Calculated properties

formula & space group & case & lab value & method & enthalpy of formation [eV per atom] \\
\hline
BrCl & P-1 & - & - & r2SCAN+rVV10 & -0.02 \\
YSc3Ge & I4/mmm & - & - & r²SCAN & -0.44 \\
LuTeI & R3m & - & - & r2SCAN+rVV10 & -1.50 \\
MnAuGe & P4/nmm & - & - & r²SCAN & -0.02 \\
stannite Cu2CoSnSe4 & - & - & - & r²SCAN & -0.35 \\
K2CrO3 & Cmcm & - & - & r2SCAN+U & -1.98 \\
TaBeGe & P63/mmc & - & - & r²SCAN & -0.06 \\
HoTa4C5 & I4/m & - & - & GGA-PBE & -0.54 \\
Sn2P2O7 & Fdd2 & - & - & r²SCAN & -2.04 \\
FeMoO4 & Cmmm & - & FeMoO4 (phase not stated): formation enthalpy = -1072 kJ/mol (298 K) & r2SCAN+U & -1.86 \\
TiFeAl & Cmcm & - & - & GGA-PBE & -0.38 \\
La2Ru2Br & P-6m2 & - & - & r2SCAN+rVV10 & -0.78 \\
Zn3As2 & P42/nmc & - & Zn3As2 (I41/acd): formation enthalpy = -136.4 kJ/mol, or -0.2827 eV/atom (emf of a molten-salt cell) & HSE & -0.23 \\
Sm2ZrN3 & C2/m & - & - & GGA-PBE & -1.56 \\
NaYPb & F-43m & - & - & r²SCAN & -0.39 \\
Pb2MgCdO6 & R3 & - & - & r²SCAN & -1.44 \\
CsSbF6 & Fm-3m & - & - & HSE & -2.67 \\
MgSO3·5H2O & P1 & no spin & - & r2SCAN+rVV10 & -1.31 \\
Si3H3OBr7·H2O & P1 & - & - & r2SCAN+D4 & -0.89 \\
CuInGeS4 & I-4 & - & - & r2SCAN+rVV10 & -0.55 \\
BiOF & P4mm & - & - & GGA-PBE & -1.73 \\
Hf3Ru5B2 & P4/mbm & no spin & - & r²SCAN & -0.73 \\
KLiGeF6 & P-31c & - & - & HSEsol & -2.91 \\
MgZrF6 & P-31c & - & - & r2SCAN0 & -4.07 \\